Calculated properties

[SevenNet-l3i5+D3(BJ) (machine-learned potential)] H46N2O2Si20Zn2 [P-1, triclinic] (remark: doubtful: it relaxed to a cell whose proportions differ from the given one's by over 8%): volume per atom = 13 Å³ per atom
[DFT (PBEsol)] Ag2AlBa4Zn [Pmm2, orthorhombic], ordered, space group Pmm2, 50% unlike pairs: volume per atom = 34 Å³ per atom
[GFN1-xTB (tight binding)] wurtzite AsGa: volume per atom = 24 Å³ per atom; vs observed: AsGa (F-43m): volume 22.59 Å³/atom (diffraction)
[DFT (r2SCAN)] C5TaV4 [I4/m, tetragonal]: volume per atom = 9 Å³ per atom
[DFT (LDA)] C12H14Cl2N2O8 [P-1]: volume per atom = 9 Å³ per atom; vs observed: volume 10.17 Å³/atom (120 K, diffraction)
[DFT (r2SCAN)] As3Ga2In4Sb3 [P-4m2, tetragonal]: volume per atom = 30 Å³ per atom
[SevenNet-l3i5 (machine-learned potential)] KGaSiS4 [C2]: volume per atom = 27 Å³ per atom
[DFT (PBEsol)] FeCo3Ru4Ni6 [Pm]: volume per atom = 11 Å³ per atom
[MACE-MPA-0 (machine-learned potential)] Mg5PdIn [P4/mmm]: volume per atom = 22 Å³ per atom
[DFT (r2SCAN)] Ga2In5N7 [R3m, rhombohedral]: volume per atom = 14 Å³ per atom
[Stillinger-Weber (force field)] Se2TeZn3 [I-4m2, tetragonal]: volume per atom = 25 Å³ per atom
[hybrid DFT (HSE06)] Pd7Zr [Fm-3m, cubic], at 3 GPa: volume per atom = 15 Å³ per atom
[MACE-MPA-0 (machine-learned potential)] Co7FeSnTa3 [R3m, rhombohedral], at 6 GPa: volume per atom = 13 Å³ per atom
[SevenNet-l3i5+D3(BJ) (machine-learned potential)] Sn3Si [Imm2], at 1.5 GPa: volume per atom = 30 Å³ per atom
[hybrid DFT (HSE06)] Au4HfScSi2 [Amm2, orthorhombic], under biaxial strain of -0.8% in the (001) plane: volume per atom = 17 Å³ per atom
[DFT (r2SCAN)] IrO6RbSb [P312, trigonal]: volume per atom = 17 Å³ per atom